LaTaAsO (space group P4/nmm) / DFT (PBEsol) / density 9.055 g/cm³ / mean distance to the nearest neighbour 2.505 Å / lattice constant a 4.014 Å / lattice constant c 9.352 Å / mean distance from the As site to its 4 nearest neighbours 2.657 Å
SrYNO (space group P4/mmm) / hybrid DFT (HSE06) / density 5.433 g/cm³ / mean distance to the nearest neighbour 2.478 Å / lattice constant a 3.505 Å / lattice constant c 5.138 Å / mean distance from the Sr site to its 6 nearest neighbours 2.509 Å
Ba2Ca2SiGeSe8 (space group Pm) / hybrid DFT (HSE06) / density 4.476 g/cm³ / mean distance to the nearest neighbour 2.523 Å / lattice constant a 6.924 Å / lattice constant b 7.047 Å / lattice constant c 8.669 Å / β of the conventional cell 107.5 °
NaAgCdSnS$_4$ (space group I-4) / DFT (r2SCAN) / density 3.980 g/cm³ / mean distance to the nearest neighbour 2.487 Å / lattice constant a 5.709 Å / lattice constant c 12.55 Å / mean distance from the Cd site to its 4 nearest neighbours 2.561 Å
CuAgHgGeSe$_3$Te (space group P1) / DFT (r2SCAN) / density 6.427 g/cm³ / mean distance to the nearest neighbour 2.489 Å / lattice constant a 5.997 Å / lattice constant b 6.049 Å / lattice constant c 7.120 Å / mean distance from Ag to its 4 nearest neighbours 2.666 Å
K$_2$Li$_2$TiTe$_4$ (space group C222) / DFT (r2SCAN) / density 3.591 g/cm³ / mean distance to the nearest neighbour 2.894 Å / lattice constant a 6.505 Å / lattice constant b 14.26 Å / lattice constant c 6.483 Å / mean distance from the Ti site to its 4 nearest neighbours 2.612 Å
BaSrFe$_2$N$_6$ (space group Fm-3m) / DFT (PBEsol) / density 6.204 g/cm³ / mean distance to the nearest neighbour 2.075 Å / lattice constant a 7.665 Å / mean distance from the N site to its 2 nearest neighbours 1.916 Å
TaWMoN3 (space group R3) / DFT (r2SCAN) / density 13.45 g/cm³ / mean distance to the nearest neighbour 2.188 Å / lattice constant a 5.008 Å / lattice constant c 8.572 Å / mean distance from the N site to its 6 nearest neighbours 2.197 Å
Sr$_3$MgO (space group Pm-3m) / DFT (PBEsol) / density 3.487 g/cm³ / mean distance to the nearest neighbour 2.840 Å / lattice constant a 5.246 Å / mean distance from the Sr site to its 2 nearest neighbours 2.623 Å
YPt$_6$B$_2$ (space group P6/mmm) / DFT (r2SCAN) / density 14.46 g/cm³ / mean distance to the nearest neighbour 2.237 Å / lattice constant a 5.549 Å / lattice constant c 5.516 Å / mean distance from the Y site to its 12 nearest neighbours 3.086 Å
Ti6BSb2 (space group P-62m) / DFT (r2SCAN) / density 5.997 g/cm³ / mean distance to the nearest neighbour 2.547 Å / lattice constant a 7.001 Å / lattice constant c 3.532 Å / mean distance from the Sb site to its 9 nearest neighbours 2.815 Å
Al$_4$NP$_3$ (space group Amm2) / DFT (r2SCAN) / density 2.535 g/cm³ / mean distance to the nearest neighbour 2.146 Å / lattice constant a 3.673 Å / lattice constant b 7.386 Å / lattice constant c 10.38 Å / mean distance from the Al site to its first shell of neighbours 2.212 Å
CuSnAs$_2$ (space group I-42d) / DFT (r2SCAN) / density 5.794 g/cm³ / mean distance to the nearest neighbour 2.429 Å / lattice constant a 5.741 Å / lattice constant c 11.55 Å / mean distance from Sn to its 4 nearest neighbours 2.640 Å
In$_4$Al$_2$PBi$_5$ (space group P3m1) / DFT (r2SCAN) / density 6.434 g/cm³ / mean distance to the nearest neighbour 2.770 Å / lattice constant a 4.564 Å / lattice constant c 22.74 Å / mean distance from the Bi site to its 4 nearest neighbours 2.847 Å
La3YAl8 (space group P3m1) / DFT (r2SCAN) / density 4.546 g/cm³ / mean distance to the nearest neighbour 2.973 Å / lattice constant a 5.677 Å / lattice constant c 9.440 Å / mean distance from the La site to its 16 nearest neighbours 3.389 Å
LaYGeMoO8 (space group I-4) / hybrid DFT (HSE06) / density 5.695 g/cm³ / mean distance to the nearest neighbour 1.880 Å / lattice constant a 5.197 Å / lattice constant c 11.32 Å / mean distance from La to its 8 nearest neighbours 2.477 Å / mean distance from Y to its 8 nearest neighbours 2.392 Å
CuTi$_2$As$_3$ (space group P-4m2) / DFT (r2SCAN) / density 6.609 g/cm³ / mean distance to the nearest neighbour 2.574 Å / lattice constant a 3.534 Å / lattice constant c 7.727 Å / mean distance from the Ti site to its 9 nearest neighbours 2.689 Å
MoTaN (space group P4/nmm) / DFT (r2SCAN) / density 12.72 g/cm³ / mean distance to the nearest neighbour 2.164 Å / lattice constant a 3.064 Å / lattice constant c 8.089 Å / mean distance from the Mo site to its 5 nearest neighbours 2.201 Å [lab value: a = 3.081, c = 7.8 Å (diffraction)]
Ti$_3$Se$_5$S (space group P31m) / r2SCAN+D3(BJ) / density 4.920 g/cm³ / mean distance to the nearest neighbour 2.484 Å / lattice constant a 6.077 Å / lattice constant c 6.021 Å / mean distance from Se to its 3 nearest neighbours 2.546 Å / mean distance from S to its 3 nearest neighbours 2.411 Å
Y4Ru3Pd (space group P4/mmm) / DFT (r2SCAN) / density 7.984 g/cm³ / mean distance to the nearest neighbour 2.947 Å / lattice constant a 4.830 Å / lattice constant c 6.824 Å / mean distance from the Ru site to its 8 nearest neighbours 2.950 Å
Ga$_3$BiSeTe$_5$ (space group Cm) / r2SCAN+rVV10 / density 6.094 g/cm³ / mean distance to the nearest neighbour 2.630 Å / lattice constant a 21.76 Å / lattice constant b 4.122 Å / lattice constant c 6.898 Å / β of the conventional cell 90.16 °
SrAu$_2$PdGe (space group Imm2) / DFT (r2SCAN) / density 10.41 g/cm³ / mean distance to the nearest neighbour 2.656 Å / lattice constant a 4.253 Å / lattice constant b 4.458 Å / lattice constant c 11.11 Å / mean distance from the Pd site to its 4 nearest neighbours 2.661 Å
η-Ti3N2 (space group R-3m) / DFT (r2SCAN) / density 5.113 g/cm³ / mean distance to the nearest neighbour 2.089 Å / lattice constant a 2.996 Å / lattice constant c 21.50 Å / mean distance from the Ti site to its first shell of neighbours 2.104 Å
Ru3Al5 (space group P2/m) / DFT (r2SCAN) / density 5.923 g/cm³ / mean distance to the nearest neighbour 2.505 Å / lattice constant a 6.585 Å / lattice constant b 2.900 Å / lattice constant c 6.654 Å / β of the conventional cell 104.8 °
Ge2SSe3 (space group Pmn21) / r2SCAN+D3(BJ) / density 5.181 g/cm³ / mean distance to the nearest neighbour 2.485 Å / lattice constant a 3.552 Å / lattice constant b 6.139 Å / lattice constant c 12.18 Å / mean distance from Ge to its 6 nearest neighbours 2.517 Å
Zr4TeS3 (space group Pmm2) / DFT (r2SCAN) / density 6.256 g/cm³ / mean distance to the nearest neighbour 2.648 Å / lattice constant a 3.535 Å / lattice constant b 7.225 Å / lattice constant c 6.118 Å / mean distance from Te to its 6 nearest neighbours 2.875 Å
LaFeGa$_5$ (space group P4/mmm) / DFT (r2SCAN) (remark: not the ground state; doubtful) / density 6.915 g/cm³ / mean distance to the nearest neighbour 2.651 Å / lattice constant a 4.310 Å / lattice constant c 7.023 Å / mean distance from the Fe site to its 8 nearest neighbours 2.492 Å
ScInN2 (space group Pmmm) / DFT (r2SCAN) / density 6.454 g/cm³ / mean distance to the nearest neighbour 2.270 Å / lattice constant a 3.253 Å / lattice constant b 4.593 Å / lattice constant c 9.701 Å / mean distance from the In site to its 6 nearest neighbours 2.317 Å
Mg$_3$NbSbO$_8$ (space group R3m) / DFT (r2SCAN) / density 4.446 g/cm³ / mean distance to the nearest neighbour 1.916 Å / lattice constant a 6.115 Å / lattice constant c 14.38 Å / mean distance from Sb to its 4 nearest neighbours 1.889 Å / mean distance from Nb to its 4 nearest neighbours 1.857 Å
Ga$_3$AsSb$_2$ (space group Imm2) / DFT (r2SCAN) / density 5.470 g/cm³ / mean distance to the nearest neighbour 2.527 Å / lattice constant a 4.234 Å / lattice constant b 12.68 Å / lattice constant c 5.967 Å / mean distance from the Ga site to its 4 nearest neighbours 2.590 Å
CrAl$_5$ (space group P6$_3$22) / DFT (r2SCAN) / density 3.615 g/cm³ / mean distance to the nearest neighbour 2.689 Å / lattice constant a 4.776 Å / lattice constant c 8.691 Å / mean distance from the Cr site to its 12 nearest neighbours 2.721 Å
OsIr$_7$ (space group Fm-3m) / DFT (r2SCAN) / density 22.50 g/cm³ / mean distance to the nearest neighbour 2.716 Å / lattice constant a 7.683 Å / mean distance from the Os site to its 12 nearest neighbours 2.716 Å